Computed values

We ran DFT-PBEsol on tetragonal ordered Zr0.5Ti0.5N in P4/mmm and found that its volume is 10.7 Å³ per atom. When MoPBr in P-6m2 (at 3 GPa) is calculated with PBE+D3(BJ), the volume is 17.2 Å³ per atom. When orthorhombic CaZn2PSb in Pmmm is calculated with DFT-PBEsol, the volume is 22.2 Å³ per atom. When tetragonal Sc-Cu compound ScCu2 in I4/mmm (10 GPa) is calculated with DFT-r2SCAN, the volume is 13.8 Å³ per atom. When LiHgC12 in P6/mmm is calculated with SevenNet-0 (machine-learned potential), the volume is 14.4 Å³ per atom. Experiment gives CsCdCl3 (Pm-3m) a volume of 28.12 Å³/atom (diffraction). When cubic perovskite CsCdCl3 is calculated with DFT-PBE, the volume is 30.0 Å³ per atom. When tetragonal LaFeSi (lanthanum iron silicide) in P4/nmm is calculated with vdW-DF-cx, the volume is 19.3 Å³ per atom. As measured, YbSe (Fm-3m) has a volume of 26.09 Å³/atom (diffraction). We ran r2SCAN+D3(BJ)-ATM on rock-salt YbSe in Fm-3m and found that its volume is 24.3 Å³ per atom. We ran rev-vdW-DF2 on rhombohedral NaAg4Sb2 (sodium silver antimonide) in R-3m and found that its volume is 23.1 Å³ per atom. We ran MACE-MPA-0 (machine-learned potential) on orthorhombic Cd2ReC2 (cadmium rhenium carbide) in Imm2 and found that its volume is 18.6 Å³ per atom. When WMoAl10 in P312 (-2% biaxial strain in the (0001) plane) is calculated with DFT-PBE, the volume is 15.0 Å³ per atom. When rhombohedral Ta2NbN3 (tantalum niobium nitride) in R32 (under biaxial strain of +0.8% in the (10-10) plane) is calculated with DFT (LDA), the volume is 10.6 Å³ per atom.